{"compound": "Ge1 O1 Se1", "space_group": "P31", "method": "hybrid DFT (HSE06)", "energy of formation [eV/atom]": -0.89}
{"compound": "Ge1 Ni1 O4 Zn1", "space_group": "Cmcm", "method": "optB88-vdW", "remark": "not the ground state; doubtful: it includes the strain energy of another functional's geometry", "energy of formation [eV/atom]": -1.48}
{"compound": "Cl6 Rb3 Rh1", "space_group": "P-3m1", "method": "DFT-LDA", "remark": "doubtful: it includes the strain energy of another functional's geometry", "energy of formation [eV/atom]": -1.62}
{"compound": "Ca2 Ga1 Ir2", "space_group": "Immm", "method": "OFR2", "remark": "doubtful: it includes the strain energy of another functional's geometry", "energy of formation [eV/atom]": -0.59}
{"compound": "Mg1 Ni1 O3", "space_group": "R-3", "method": "DFT-LDA", "remark": "doubtful: it includes the strain energy of another functional's geometry", "energy of formation [eV/atom]": -1.73}
{"compound": "β-K2SO4-type Ba2SiO4", "method": "r2SCAN+rVV10", "energy of formation [eV/atom]": -3.33, "expt.": "formation enthalpy -2297 kJ/mol (298 K, calorimetry)"}
{"compound": "Hg2 Pb4 Sn1 Te8 Zn1", "space_group": "C2/m", "method": "DFT (r2SCAN)", "energy of formation [eV/atom]": -0.29}
{"compound": "Ca2 La1 O6 Sb1", "space_group": "P21/c", "method": "PBEsol+D3", "remark": "doubtful: it includes the strain energy of another functional's geometry", "energy of formation [eV/atom]": -2.73}
{"compound": "Hf1 Rh3 Zr2", "space_group": "Immm", "method": "r2SCAN+SOC", "remark": "doubtful: it includes the strain energy of another functional's geometry", "energy of formation [eV/atom]": -0.92}
{"compound": "ordered In0.25Ga0.75Se", "space_group": "P2/m", "system": "ultrathin sheet, thickness 1 layer", "method": "PET-MAD-S 1.6+D3(BJ) (machine-learned potential)", "energy of formation [eV/atom]": -0.61}
{"compound": "Ir1 Te5", "space_group": "C2/m", "method": "hybrid DFT (HSE06)", "remark": "doubtful: it includes the strain energy of another functional's geometry", "energy of formation [eV/atom]": -0.15}
{"compound": "Co2 Mn1 Sn1", "space_group": "P4/mmm", "method": "MACE-MPA-0 (machine-learned potential)", "energy of formation [eV/atom]": -0.04, "expt.": "Co2 Mn1 Sn1 (Fm-3m): formation enthalpy -62.41 kJ/mol (powder, 298 K, high-temperature direct synthesis calorimetry)"}
{"compound": "Pd9Sn2Pb", "space_group": "P-3m1", "method": "DFT-LDA", "energy of formation [eV/atom]": -0.46}
{"compound": "Ag1 Ge3 Rh2 Sc3", "space_group": "Amm2", "method": "r2SCAN+SOC", "energy of formation [eV/atom]": -0.88}
{"compound": "BaAs3", "space_group": "C2/m", "method": "DFT (PBEsol)", "energy of formation [eV/atom]": -0.62}
{"compound": "Ni4 Ru8 Ti1 V3", "space_group": "I4/mmm", "method": "vdW-DF2", "remark": "doubtful: it includes the strain energy of another functional's geometry", "energy of formation [eV/atom]": -0.12}
{"compound": "Ti5As2S", "space_group": "Pbam", "method": "DFT (r2SCAN)", "energy of formation [eV/atom]": -1.09}
{"compound": "TaRuGe", "space_group": "P-6m2", "method": "DFT (PBEsol)", "energy of formation [eV/atom]": -0.38}
{"compound": "LiSr4B3N6", "space_group": "Im-3m", "method": "PET-OMAD-S (machine-learned potential)", "energy of formation [eV/atom]": -1.18}
{"compound": "Ba1 Si2", "space_group": "C2/m", "method": "DFT (PBEsol)", "energy of formation [eV/atom]": -0.38, "expt.": "Ba1 Si2 (Pnma): formation enthalpy -140 kJ/mol (powder, Knudsen effusion vapour pressures)"}
{"compound": "Au2 Ba6 Ir1 Pt1", "space_group": "R3", "method": "DFT (PBEsol)", "energy of formation [eV/atom]": -0.43}
{"compound": "K2PbMoWO8", "space_group": "R3m", "method": "DFT (PBEsol)", "energy of formation [eV/atom]": -2.05}
{"compound": "Sb2SnTe3Se2", "space_group": "P1", "method": "MS-B86bl", "remark": "doubtful: it includes the strain energy of another functional's geometry", "energy of formation [eV/atom]": -0.09}
{"compound": "Al1 As3 In2", "space_group": "Cmc21", "method": "r2SCAN+rVV10+SOC", "remark": "doubtful: it includes the strain energy of another functional's geometry", "energy of formation [eV/atom]": -0.43}